Calculated properties

[WC] A15 Ta3Au in Pm-3n, -1.5% biaxial strain parallel to (110): calculated bandgap energy = 0.0 eV [lab value: unstrained Ta3Au (A15, Pm-3n): band gap = 0 eV (a metal, no gap)]
[r²SCAN] orthorhombic Hf3Ti2NbN6 in Amm2, +4.5% axial strain in the [100] direction: DOS within ~0.4 eV of E_F = 0.384 states/eV per atom
[PBE] Zn3Ga in Immm, +2% biaxial strain in the (001) plane, other dimensions held: DOS within ~0.2 eV of E_F = 0.300 states/eV per atom, mean Fermi velocity ⟨v_F⟩ = 12.88 10⁵ m/s, average in-plane normal stress (+ tensile, − compressive) = 2.743 GPa
[WC] orthorhombic Ni2InSb in Immm: calculated bandgap energy = 0.0 eV
[r²SCAN+rVV10] monoclinic Ta2WCN2 in Pm (remark: doubtful: it includes the strain energy of another functional's geometry): E_form = -0.8 eV atom⁻¹
[GW (G0W0 from PBE)] cubic VFeBi in F-43m: calculated bandgap energy = 0.4 eV
[r²SCAN] alpha-quartz silica, +0.75% biaxial strain parallel to (0001): calculated minimum vertical band gap = 6.481 eV [lab value: unstrained SiO2 (P42/mnm): optical gap = 8.75 eV (single crystal, 290 K, optical absorption threshold)]
[r²SCAN] orthorhombic ZrTi3O8 in C222: calculated minimum vertical band gap = 2.623 eV
[PBE] CuScS2 in I-42d: effective mass of electrons = 1.04 mₑ
[revPBE] tetragonal Ti4NiP in P4/mcc (remark: doubtful: it includes the strain energy of another functional's geometry): E_form = -0.6 eV atom⁻¹
[PBE] AuPdNi2 in I-4m2: calculated bandgap energy = 0.0 eV
[PBE] MgZnAl4O8 in F-43m: bulk modulus K = 185 GPa